GaAlIn2S2Te2 (#5) by PET-OMAD-S (machine-learned potential) -> ΔEf -0.27 eV per atom
LaNaO2, (110) thin film, approx. thickness 8 Å, Lu instead of the outermost La by r²SCAN -> E_vac − E_CBM 1.94 eV
D019 Rh3Mo(0001) slab (#194), 8.7 Å slab by GGA-PBE -> surface energy σ 2.35 J m⁻²
zinc-blende ZnTe by LDA (remark: doubtful) -> low-frequency dielectric constant 11.3; vs experimental value: static permittivity = 9.67 (sphalerite)
Hf3ZrMo2N6 (R3), Pb substituting for Zr, 1 in 4 by GGA-PBEsol -> substitution energy E_sub 5.66 eV
Nb5TiC3N3 (#8) by GGA-PBE -> bulk modulus 285 GPa
PtIrSi2 (#26) by PET-OMAD-S (machine-learned potential) -> bulk modulus 202 GPa
AlGaMn2(110) slab (#47), 6.5 Å slab by GGA-PBE -> average nearest-neighbor distance 2.617 Å, film thickness measured between the outermost atomic centers 4.738 Å, smallest interatomic separation 2.600 Å
face-centered cubic Al(111) slab, 21.0 Å slab by GGA-PBE -> vacuum work function 4.02 eV; vs experimental value: work function = 4.3 eV (single crystal, (111) face)
In3Sc4N7 (#12) by r²SCAN -> calculated width of the largest electronic gap close to EF 1.774 eV, calculated HOMO-LUMO energy gap ΔEHL 1.774 eV
Ga4Te2SeS (#8), isolated sheet, 3-layer by PBE+D3(BJ) -> average nearest-neighbor distance 2.481 Å, separation of the outermost nuclei along the surface normal 21.47 Å, average layer-to-layer distance 8.131 Å
hexagonal InN, P atom occupying a N lattice site (P_{N}), substituted fraction x = 1/18 by GGA-PBE -> lattice parameter along the a axis 3.614 Å, lattice parameter c 5.856 Å, ⟨d⟩ from the doped site to its 4 NNs 2.461 Å, relative change in mean atomic volume 2.902 %
RbAgF3 (Pm-3m), neutral Rb vacancy, 35-atom cell, from the pure elements by GGA-PBEsol (remark: doubtful: it includes the strain energy of another functional's geometry) -> energy of formation 5.18 eV
β-Si3N4 by PBE+D3(BJ) -> ΔEf -1.29 eV per atom; vs experimental value: formation enthalpy = -1.226 eV/atom (powder, 298.15 K, fluorine combustion calorimetry)
Co4ZrCaSi4(010) slab (#12), 3.8 Å slab by GGA-PBEsol -> average nearest-neighbor distance 2.313 Å, film thickness measured between the outermost atomic centers 2.483 Å, smallest interatomic separation 2.202 Å
ZnCdMg2O4 (#166) by SevenNet-0 (machine-learned potential) -> ΔEf -1.93 eV per atom
1T-VS2, isolated sheet, 4-layer by r2SCAN+D3(BJ) -> DOS near EF (about ±0.2 eV) 0.731 states/eV per atom
KMgAs (P63mc), (11-20) surface, 4.5 Å film by revPBE+D3 -> E_vac − E_CBM 1.17 eV
Hf3S4Se2, neutral Se vacancy (site 2 of 2) in a sheet, 27-atom cell by GGA-PBE -> separation of the outermost nuclei along the surface normal 3.257 Å, mean radial displacement of the defect's first coordination shell (positive outward) 0.324 Å, maximum change in position of a host atom 0.330 Å
ReSTe (#216) by RPBE (remark: doubtful: the gap is so narrow that the bands may be crossed or inverted) -> calculated band-gap energy 0.11 eV
ZrHfSi2O8 (#21) by GGA-PBE -> lattice parameter along the a axis 5.307 Å, lattice parameter b 9.904 Å, lattice parameter c 5.307 Å, theoretical density 5.404 g/cm^3, average nearest-neighbor distance 1.844 Å, avg. distance from Si to its 6 NNs 1.850 Å
Si3Ge2C3 (#42) by GGA-PBEsol -> volume 13.2 Å³/atom
BiSnSbTe4 (#160), isolated sheet, 1-layer slab by optB88-vdW (remark: doubtful) -> ionization energy 5.23 eV
Al2Bi2Cu2S3Cl8 (#176), Sb atom occupying a Bi lattice site (Sb_{Bi}), substituted fraction x = 1/4 by PBE+D3(BJ) -> calculated width of the largest electronic gap close to EF 1.165 eV, calculated HOMO-LUMO energy gap ΔEHL 1.165 eV
AgTe2Se (#139) by LDA (remark: doubtful) -> DOS near EF (about ±0.4 eV) 0.495 states/eV per atom
Mg3As2 (#224) by PBEsol+D3(BJ) -> calculated band-gap energy 0.78 eV; vs experimental value: Mg3As2 (cubic, Ia-3): band gap = 2.6 eV
Na2BiSbO4 (C2), (100) surface, 5.9 Å film by GGA-PBE -> surface energy σ 0.40 J m⁻²
Ti3CN2 (#164), neutral Ti vacancy (V_{Ti}) (next to 3 C and 3 N), 24 atoms per supercell, pure elements as reference by AM05 (remark: doubtful: it includes the strain energy of another functional's geometry) -> energy of formation 6.08 eV
GaInSe2 (#160) by LDA -> lowest zone-center optical phonon frequency (negative if imaginary) 47.42 cm-1
InGa2Al2As5 (Cm), neutral As vacancy (next to 4 Ga), 30-atom cell, from the pure elements by GGA-PBEsol -> energy of formation 3.18 eV
HfNi5 (F-43m), Pd substituting for Ni (16-fold site), 1 in 20 by GGA-PBE (remark: doubtful: it includes the strain energy of another functional's geometry) -> substitution energy E_sub -0.61 eV
ZrHfCo4Si4(010) slab (#12), 7.5 Å slab by PW91 -> vacuum work function 4.55 eV